Calculated properties

We ran a learned potential, quasi-harmonic to first order, on a structure that the potential relaxed and DFT didn't on Mn₉CoZn₂N₁₂ (space group Fmmm, orthorhombic) and found that its thermal expansion along c at 300 K by a learned potential is 10.3 10⁻⁶/K.
We ran r²SCAN on In₃Ag₂CuMg₈ (space group P4/mmm, tetragonal) and found that its formation energy is -0.12 eV/atom.
We ran r²SCAN on Ba3LaAlGeO8 (space group P21) and found that its magnetic moment is 0.00 μB/atom.
We ran r2SCAN+rVV10 on Zn2BiSb3 (space group P212121) and found that its volume is 31.6 Å³/atom.
When Ga₄CaSr (space group P6/mmm, hexagonal) is calculated with r²SCAN, the bulk modulus is 50 GPa.
When Ga₄ZnON₄ (space group R3m, rhombohedral) (temperature: 300, grain: 20) is calculated with Boltzmann equation in r2SCAN, the mean lattice thermal conductivity at 300 K by the Boltzmann equation in r2SCAN is 71.81 W/(m K), the lattice thermal conductivity in its worst direction at 300 K by the Boltzmann equation in r2SCAN is 47.97 W/(m K), the ratio of the best direction's lattice thermal conductivity to the worst's at 300 K by the Boltzmann equation in r2SCAN is 1.75, the mean width of the phonons, as a share of their frequency, at 300 K by the Boltzmann equation in r2SCAN is 0.46 %, the share of the lattice thermal conductivity that is tunnelling between modes at 300 K by the Boltzmann equation in r2SCAN is 0.17 % and the mean lattice thermal conductivity in r2SCAN at 300 K in grains of 20 nm is 11.6 W/(m K).
We ran GGA-PBEsol on the (110) surface of Sc3SnN (space group Pm-3m) and found that its work function is 2.79 eV.
We ran r²SCAN on Y₃Sb₅O₁₂(411) (space group I4̄3m, cubic) (remark: perhaps lowered by a distortion) and found that its surface energy is 0.93 J/m2.
When Re₂HfB (space group Cmcm, orthorhombic) is calculated with r²SCAN, the magnetic moment is 0.00 μB/atom.
We ran r2SCAN, quasi-harmonic to first order on rhombohedral Lu6MoO12 (space group R-3) and found that its mean linear thermal expansion at 300 K by r2SCAN is 8.5 10⁻⁶/K, its mean linear thermal expansion from 300 to 1000 K by r2SCAN is 9.7 10⁻⁶/K, its mean Grüneisen parameter at 300 K by r2SCAN is 1.60 and its thermal pressure coefficient at 300 K by r2SCAN is 4.11 MPa/K.
We ran Boltzmann equation in PET-MAD, on a structure that the potential relaxed and DFT didn't on Bi₂YRb₃ (space group Ibam, orthorhombic) (temperature: 300) and found that its mean lattice thermal conductivity at 300 K by the Boltzmann equation in a learned potential is 0.58 W/(m K), its lattice thermal conductivity in its best direction at 300 K by the Boltzmann equation in a learned potential is 0.85 W/(m K), its lattice thermal conductivity in its worst direction at 300 K by the Boltzmann equation in a learned potential is 0.41 W/(m K), its ratio of the best direction's lattice thermal conductivity to the worst's at 300 K by the Boltzmann equation in a learned potential is 2.10, its mean lattice thermal conductivity with one isotope of each element at 300 K by the Boltzmann equation in a learned potential is 0.58 W/(m K) and its mean width of the phonons, as a share of their frequency, at 300 K by the Boltzmann equation in a learned potential is 3.01 %.
When HgCaO₂(001) (space group Cmcm, orthorhombic) is calculated with r²SCAN (remark: perhaps lowered by a distortion), the surface energy is 0.80 J/m2.
We ran r2SCAN+rVV10 on Sr4Ga8Ge15 (space group R3) and found that its magnetic moment is 0.00 μB/atom.
We ran HSE06+D3 on GaI₃O₉ (space group P6₃, hexagonal) and found that its computed least direct gap is 5.02 eV, its density is 5.34 g/cm³ and its energy above competing phases is -35 meV/atom. As measured, it has an optical gap of 3.94 eV (at an unstated temperature, by optical measurement).
We ran r²SCAN on chalcopyrite SnBeAs₂(110) and found that its ionization potential is 5.15 eV.
When ReMoTa₄N₄ (space group Cmmm, orthorhombic) is calculated with r²SCAN, the bulk modulus is 345 GPa.
We ran r²SCAN on AgSi2As3 (space group Imm2) and found that its density is 4.84 g/cm³, its energy above competing phases is 74 meV/atom, its cohesive energy is 3.49 eV/atom and its states at Fermi level is 0.06 per eV per atom.
When Al₂SiO₅ (space group Imm2, orthorhombic) is calculated with r²SCAN, the formation energy is -3.18 eV/atom. When Al2SiO5 (phase not stated) is measured, the formation enthalpy is -619.5 kcal/mol (298 K).
When Al₂AuRbTe₄ (space group C2/c, monoclinic) is calculated with r²SCAN, the computed band gap is 2.10 eV.
We ran Boltzmann equation in PET-MAD, on a structure that the potential relaxed and DFT didn't on CdCuAgGeTe₄ (space group I4̄, tetragonal) (temperature: 300) and found that its mean lattice thermal conductivity at 300 K by the Boltzmann equation in a learned potential is 2.69 W/(m K), its lattice thermal conductivity in its best direction at 300 K by the Boltzmann equation in a learned potential is 2.72 W/(m K), its lattice thermal conductivity in its worst direction at 300 K by the Boltzmann equation in a learned potential is 2.68 W/(m K), its ratio of the best direction's lattice thermal conductivity to the worst's at 300 K by the Boltzmann equation in a learned potential is 1.01, its mean lattice thermal conductivity with one isotope of each element at 300 K by the Boltzmann equation in a learned potential is 2.71 W/(m K) and its mean width of the phonons, as a share of their frequency, at 300 K by the Boltzmann equation in a learned potential is 2.63 %.
When monoclinic HfO2 (space group P21/c) is calculated with PBE0, the formation energy is -3.65 eV/atom. In the lab, HfO2 (P21/c) shows a formation enthalpy of -1145 kJ/mol (298 K, Barin thermochemical tables).
When Nb₃Ta₃Te₈ (space group P6̄, hexagonal) is calculated with optB88-vdW, the volume is 26.4 Å³/atom.
When Ti4RuOs3 (space group P4/mmm) is calculated with the Boltzmann equation for a metal (on r2SCAN's electron-phonon coupling, with PBEsol's spin-orbit correction), the mean free path of electrons at 300 K in r2SCAN, with any correction for spin-orbit coupling is 44.3 nm, the phonon-limited resistivity at 300 K in r2SCAN, with any correction for spin-orbit coupling is 7.14 μΩ cm, the resistivity at 300 K of a square wire 8 nm wide in r2SCAN, with any correction for spin-orbit coupling is 37.6 μΩ cm, the Drude lifetime of the electrons at 300 K is 61.8 fs, the ratio of the highest to the lowest resistivity by direction in r2SCAN, with any correction for spin-orbit coupling is 1.01 and the phonon-limited resistivity at 300 K along the best direction in r2SCAN, with any correction for spin-orbit coupling is 7.09 μΩ cm.
When AgMgTmSb₂ (space group P3m1, trigonal) is calculated with HSE (remark: 4f levels left out), the computed band gap is 0.55 eV.
When GdBiFe2O6 (space group R3) is calculated with r²SCAN, the density is 7.93 g/cm³ and the cohesive energy is 5.35 eV/atom.
We ran r²SCAN on Cs₂BrCl₅ (space group P2₁/m, monoclinic) and found that its volume is 35.3 Å³/atom.
When the (11-20) surface of Pb4HfS6 (space group R-3c) is calculated with r2SCAN+rVV10, the surface energy is 0.38 J/m2.
We ran r²SCAN on BeLa₂GeO₆ (space group C2, monoclinic) (temperature: 300) and found that its lattice thermal conductivity in its best direction at 300 K by the Boltzmann equation in r2SCAN is 15.92 W/(m K), its mean lattice thermal conductivity with one isotope of each element at 300 K by the Boltzmann equation in r2SCAN is 12.20 W/(m K), its share of the heat-carrying phonons' scattering that is by four-phonon collisions at 300 K by the Boltzmann equation in r2SCAN is 3.7 %, its free path beyond which half of the heat is carried at 300 K by the Boltzmann equation in r2SCAN is 23.8 nm, its lattice thermal conductivity along a at 300 K by the Boltzmann equation in r2SCAN is 5.00 W/(m K) and its lattice thermal conductivity along b at 300 K by the Boltzmann equation in r2SCAN is 15.39 W/(m K).
When In₂HgSiAs₄ (space group I4̄2m, tetragonal) (temperature: 300, grain: 50) is calculated with Boltzmann equation in PET-MAD, on a structure that the potential relaxed and DFT didn't, the mean lattice thermal conductivity in grains of 50 nm at 300 K by the Boltzmann equation in a learned potential is 2.06 W/(m K).
We ran r2SCAN+rVV10 on ZnO (space group Pnma, orthorhombic) and found that its density is 5.69 g/cm³, its energy above competing phases is 50 meV/atom and its cohesive energy is 3.88 eV/atom. As measured, ZnO (P63mc) has a cohesive energy of 728.18 kJ/mol, or 3.7735 eV per atom (enthalpy of atomisation at 298.15 K). As measured, ZnO (zincite, P63mc) has a density of 5.67 g/cm³.
When SnSbSe3 (space group P21/m) is calculated with r2SCAN+rVV10, the formation energy is -0.33 eV/atom.
When ErScZr2Ru4 (space group P4/mmm) is calculated with Meep, on r2SCAN, the wire-grid extinction ratio at 365 nm is 49.4 dB and the wire-grid transmittance at 365 nm is 60 %.